Simulation summary

cubic ZnS; DFT-HSE06; calculated E_gap: 3.5 eV; vs experiment: band gap = 3.67 eV (zinc-blende, 298 K, direct, optical absorption)
cubic perovskite CsCaF3 (Pm-3m); GW (G0W0@PBEsol); calculated E_gap: 10.4 eV
Nb2B (P-3m1), on the lattice of Nb2C; DFT-PBEsol; calculated E_gap: 0.0 eV
hexagonal diamond Si (P63/mmc), +3% biaxial strain in the (0001) plane; DFT-PBEsol; calculated E_gap: 0.3 eV; vs experiment: unstrained Si (4-layer polytype, P63/mmc): band gap = 1.2 eV (optical transmission)
ordered PbTe0.25S0.75 (Pm-3m); mBJ; calculated E_gap: 0.6 eV
CaC2-I (I4/mmm), +1.5% uniaxial strain along [110]; DFT-HSE06; calculated E_gap: 2.5 eV
K2S (Fm-3m), at 1.5 GPa; HSE06@PBE; calculated E_gap: 3.6 eV
Rb3AgCl4 (Pm-3m); PBE0@PBE; calculated E_gap: 4.2 eV
body-centered cubic Nb, at 15 GPa; DFT (LDA); calculated E_gap: 0.0 eV; vs experiment: Nb (Im-3m) at ambient pressure: band gap = 0 eV (a metal, no gap)
rock-salt SrTe, +3.6% biaxial strain in the (111) plane, other dimensions held; HSE06@PBE; calculated E_gap: 2.5 eV; vs experiment: unstrained SrTe (Fm-3m): smallest direct gap = 3.6 eV (optical spectroscopy)
vacancy-ordered double perovskite Cs2PbCl6; DFT-PBEsol; calculated E_gap: 1.3 eV
cubic Li3Sb, +0.8% uniaxial strain along [110]; HSE06@PBE; calculated E_gap: 1.2 eV; vs experiment: unstrained Li3Sb (β, Fm-3m): band gap = 1.25 eV
NaCl-type NaBr, at 6 GPa; HSE06@PBE; calculated E_gap: 6.0 eV; vs experiment: NaBr (rock-salt, Fm-3m) at ambient pressure: band gap = 7.5 eV (approximate)
γ-TiCu (P4/nmm); DFT-PBE; calculated E_gap: 0.0 eV
magnesite (MgCO3) (R-3c); HSE06@PBE; calculated E_gap: 7.2 eV
LiBGeO4 (I-4), +1.6% biaxial strain in the (001) plane; HSE06@PBE; calculated E_gap: 6.6 eV
TiSiC2 (R3m); GW (G0W0@PBE); calculated E_gap: 1.7 eV
AlH3 (R-3c), +0.75% biaxial strain in the (0001) plane; mBJ; calculated E_gap: 4.1 eV; vs experiment: unstrained AlH3 (R-3c): optical gap = 3.72 eV (powder, UV-vis diffuse reflectance absorption edge)
hexagonal GaN, -3% uniaxial strain along [0001], other dimensions held; r2SCANh; calculated E_gap: 3.3 eV; vs experiment: unstrained GaN (P63mc): band gap = 3.39 eV (300 K)
half-Heusler LiCdAs; r2SCANh; calculated E_gap: 1.0 eV
ordered Mg0.5Hg0.5S (P-4m2); revPBE; calculated E_gap: 1.3 eV
antifluorite Rb2O (Fm-3m); DFT-PBE; calculated E_gap: 1.3 eV
Al2PAs (P3m1), +3.6% biaxial strain in the (0001) plane, other dimensions held; DFT-HSE06; calculated E_gap: 2.2 eV
BN (F-43m), at 5 GPa; HSE06@PBE; calculated E_gap: 5.9 eV; vs experiment: BN (cubic, F-43m) at ambient pressure: band gap = 6.1 eV